DFT results

crystal & symmetry & system & measured & method & remark & result \\
\hline
SnHgBi4Te8 & - & two-dimensional (2D) nanosheet & - & DFT-r2SCAN & doubtful & hole mass (harmonic mean over directions) 0.298 m_e \\
orthorhombic YAl2N3 & Cmc21 & - & - & DFT (LDA) & - & electron effective mass 0.57 electron masses \\
chalcopyrite CuBS2 & - & biaxial ε∥ = +2.4%, (001) plane & unstrained CuBS2 (I-42d): band gap = 3.61 eV (powder, UV-Vis diffuse reflectance) & DFT-HSE06 & - & calculated smallest direct gap 2.567 eV \\
L12 Ag3In & - & biaxial ε∥ = +1.6%, (111) plane & - & PBE+D3(BJ) & - & density of states within about 0.2 eV of the Fermi level 0.303 states/eV per atom; mean Fermi velocity 11.99 10⁵ m/s; mean in-plane stress, positive in tension 1.718 GPa \\